YPtPO (space group No. 129)
functional: DFT-PBEsol
volumetric mass density: 8.757 g cm⁻³
mean nearest-neighbour distance: 2.327 angstrom
lattice parameter along the a axis: 4.061 angstrom
c-axis length: 7.612 angstrom
mean Y-site bond distance (CN = 4): 2.262 angstrom

MgCuSSe (space group No. 160)
functional: DFT-r2SCAN
volumetric mass density: 3.840 g cm⁻³
mean nearest-neighbour distance: 2.370 angstrom
lattice parameter along the a axis: 3.905 angstrom
c-axis length: 39.06 angstrom
mean Cu-site bond distance (CN = 4): 2.357 angstrom

Cu2ZnGaTe4 (space group Aem2)
functional: DFT-r2SCAN
volumetric mass density: 5.940 g cm⁻³
mean nearest-neighbour distance: 2.563 angstrom
lattice parameter along the a axis: 8.511 angstrom
b lattice parameter: 8.425 angstrom
c-axis length: 12.05 angstrom

zirconium monotelluride (ZrTe) (space group No. 109)
functional: DFT-r2SCAN
volumetric mass density: 7.467 g cm⁻³
mean nearest-neighbour distance: 2.925 angstrom
lattice parameter along the a axis: 3.830 angstrom
mean Zr-site bond distance (CN = 6): 2.925 angstrom

ZnIn$_2$SnN$_4$ (space group No. 6)
functional: DFT-r2SCAN
volumetric mass density: 6.682 g cm⁻³
mean nearest-neighbour distance: 2.070 angstrom
lattice parameter along the a axis: 5.610 angstrom
b lattice parameter: 3.463 angstrom
c-axis length: 6.008 angstrom
β angle of the conventional unit cell: 90.08 deg

UAuSb$_2$ (space group No. 129)
functional: DFT-PBEsol
remark: not the ground state
volumetric mass density: 12.36 g cm⁻³
mean nearest-neighbour distance: 2.994 angstrom
lattice parameter along the a axis: 4.345 angstrom
c-axis length: 9.656 angstrom
mean Au-site bond distance (CN = 4): 2.892 angstrom
observed: a = 4.375, c = 9.831 Å

PdNiInSn (space group P4mm)
functional: DFT-r2SCAN
volumetric mass density: 9.352 g cm⁻³
mean nearest-neighbour distance: 2.645 angstrom
lattice parameter along the a axis: 3.601 angstrom
c-axis length: 5.458 angstrom
mean Sn-site bond distance (CN = 6): 2.728 angstrom

W$_2$Fe$_3$Sb (space group No. 194)
functional: DFT-PBEsol
volumetric mass density: 13.56 g cm⁻³
mean nearest-neighbour distance: 2.461 angstrom
lattice parameter along the a axis: 4.863 angstrom
c-axis length: 7.852 angstrom
mean Sb-site bond distance (CN = 6): 2.480 angstrom

Ti$_2$Nb$_4$Ni$_9$ (space group No. 12)
functional: DFT-r2SCAN
volumetric mass density: 8.398 g cm⁻³
mean nearest-neighbour distance: 2.507 angstrom
lattice parameter along the a axis: 8.409 angstrom
b lattice parameter: 11.07 angstrom
c-axis length: 5.960 angstrom
β angle of the conventional unit cell: 134.8 deg

Ta7Cr (space group Pmmm)
functional: DFT-r2SCAN
volumetric mass density: 15.84 g cm⁻³
mean nearest-neighbour distance: 2.749 angstrom
lattice parameter along the a axis: 3.251 angstrom
b lattice parameter: 4.647 angstrom
c-axis length: 9.152 angstrom
mean Cr-site bond distance (CN = 8): 2.741 angstrom

ordered Sn$_{0.25}$Ge$_{0.75}$S (space group No. 47)
functional: DFT-r2SCAN
volumetric mass density: 4.628 g cm⁻³
mean nearest-neighbour distance: 2.712 angstrom
lattice parameter along the a axis: 3.880 angstrom
b lattice parameter: 5.511 angstrom
c-axis length: 7.801 angstrom
mean S-site bond distance (CN = 6): 2.753 angstrom

Mg3Cd3SSe5 (space group P3m1)
functional: DFT-r2SCAN
volumetric mass density: 4.303 g cm⁻³
mean nearest-neighbour distance: 2.573 angstrom
lattice parameter along the a axis: 4.248 angstrom
c-axis length: 20.67 angstrom
mean Mg-site bond distance (CN = 4): 2.555 angstrom

Ag$_2$IrBr$_6$ (space group No. 148)
functional: r2SCAN+D3(BJ)
volumetric mass density: 6.284 g cm⁻³
mean nearest-neighbour distance: 2.556 angstrom
lattice parameter along the a axis: 6.844 angstrom
c-axis length: 17.34 angstrom
avg. 1NN shell distance (Br site): 2.484 angstrom

Sn$_2$In$_2$Te$_5$ (space group No. 156), P3m1 ordering, 36% unlike pairs
functional: r2SCAN+rVV10
volumetric mass density: 6.439 g cm⁻³
mean nearest-neighbour distance: 2.999 angstrom
lattice parameter along the a axis: 4.338 angstrom
c-axis length: 34.97 angstrom

ZnGa$_2$SiO$_6$ (space group No. 187)
functional: r2SCAN+D3(BJ)
volumetric mass density: 5.287 g cm⁻³
mean nearest-neighbour distance: 1.811 angstrom
lattice parameter along the a axis: 3.125 angstrom
c-axis length: 12.21 angstrom
mean Si-site bond distance (CN = 5): 1.751 angstrom

CoFe$_3$ (space group No. 166)
functional: DFT-PBEsol
volumetric mass density: 8.573 g cm⁻³
mean nearest-neighbour distance: 2.423 angstrom
lattice parameter along the a axis: 7.912 angstrom
c-axis length: 2.427 angstrom
mean Co-site bond distance (CN = 8): 2.424 angstrom